DFT (LDA) predicts that ReRu₃ [P6₃/mmc] (remark: doubtful) has a D(E) averaged from about 0.2 eV below to about 0.2 eV above EF of 0.692 states/eV per atom. MACE-MPA-0 (machine-learned potential) predicts that RuPd3 [Pm-3m] has a polycrystalline longitudinal sound velocity of 4.920 km s⁻¹, a transverse acoustic velocity vT in polycrystalline form of 2.543 km s⁻¹ and an elastic Debye temperature θD of 344.5 K. vdW-DF2 gives Mg₂Nb₃O₈ [C2/m] (remark: doubtful: a missing or small moment may come from starting with too little spin, or none) a computed energy gap of 0.00 eV. PET-OMat-S (machine-learned potential) gives PdCo₂PtGe₂ [P3m1] an E_form of -0.19 eV per atom. PET-OMat-S (machine-learned potential) predicts that MnGe [P2₁3] has an atomic volume of 13.7 Å3/atom. GLLB-SC predicts that SeO₂Cl₂ [Fdd2] (at 2 GPa) (remark: doubtful) has a hole eff. mass (directional harmonic avg.) of 3.256 m_0. DFT-PBEsol gives UMn₂Ge₂ [I4/mmm] an atomic volume of 15.8 Å3/atom. Experimentally, it has a volume of 17.12 Å³/atom (diffraction). DFT-HSE06 gives HfSiGe₂O₈ [C2/m] (C2/m order with 33% unlike pairs) a mass per unit volume of 6.835 g/cm³, a mean nearest-neighbour distance of 1.844 angstrom, a length of lattice vector a of 12.60 angstrom, a lattice parameter b of 5.808 angstrom, a unit-cell parameter c of 8.948 angstrom and a conventional unit-cell parameter β of 134.6 deg. DFT-r2SCAN gives Mn6ZnGe [P-6m2] a D(E) averaged from about 0.2 eV below to about 0.2 eV above EF of 0.947 states/eV per atom, a spin polarization near the Fermi level of -19.04 % and a largest on-site spin moment of 2.067 μ_B. r2SCAN+SOC gives FeAu [R3̄m] a magnetic moment of 1.53 Bohr magnetons per atom. HSE06+D3 gives C4H12Br4CuN2 [C2/c] (at 6 GPa) a computed energy gap of 1.94 eV. DFT-PBEsol gives NaAc₂FeSe₆ [Fm3̄m] an E_form of -1.02 eV per atom. DFT-HSE06 predicts that Cs2RbAsF6 [Fm-3m] (+1.2% biaxial strain in the (110) plane) has an atomic volume of 21.7 Å3/atom. DFT-r2SCAN predicts that Ba₃Ag₂Sb₄ [C2/m] (+1.5% shear strain between [001] and [010]) has an E_strained − E_unstrained of 0.289 meV per atom and a shear stress of 0.192 GPa. SevenNet-l3i5 (machine-learned potential) gives Hf₂Ti₂Al₃ [P6/mmm] (+1.5% uniaxial strain along [1-100]) an E_strained − E_unstrained of 1.878 meV per atom and a tension-positive uniaxial stress of 2.198 GPa. TM gives V₄Mo₃Rh [P4/mmm] a 589 nm reflectivity of 62.38 %, a refractive index at 589 nm of 3.319, an optical extinction coefficient at a wavelength of 589 nm of 4.079, a refractive index at 193 nm of 0.770 and an optical extinction coefficient at a wavelength of 193 nm of 2.690. revTPSS gives Nb₄Al [Fmmm] a D(E) averaged from about 0.2 eV below to about 0.2 eV above EF of 0.973 states/eV per atom. Hartree-Fock predicts that In₅AlP₄Sb₂ [P3m1] has a computed direct gap Eg,dir of 5.003 eV. DFT-HSE06 predicts that CaGeS₂ [Fd3̄m] has a computed direct gap Eg,dir of 2.764 eV and a 50th-percentile optical transition energy of 5.167 eV. SevenNet-0 (machine-learned potential) gives Ge₂Zn₂STe₃ [P4/mmm] an E_form of -0.17 eV per atom. PET-OMat-S (machine-learned potential) gives Cr₃Al₂B₂ [Cmmm] (remark: not the ground state) a bulk elastic modulus of 186 GPa. MACE-MPA-0 (machine-learned potential) predicts that Fe₅RuPd₄ [Cmmm] (remark: without LO-TO splitting) has a highest optical phonon frequency at Γ of 201 cm⁻¹. CHGNet 0.3.0 (machine-learned potential) predicts that CdZrF₆ [R3̄] (remark: doubtful: the cell is unstable against strain in DFT) has a Hill-averaged shear modulus GH of 9.05 GPa, an isotropic Young's modulus in the Voigt–Reuss–Hill (VRH) scheme of 19.15 GPa, a stiffness matrix element C11 of 19.85 GPa, a stiffness matrix element C12 of -9.55 GPa, a stiffness matrix element C13 of 12.64 GPa and a stiffness matrix element C33 of 39.03 GPa. AM05 predicts that V₃B₄ [Immm] (+1.5% shear strain between [001] and [010]) has a computed energy gap of 0.00 eV.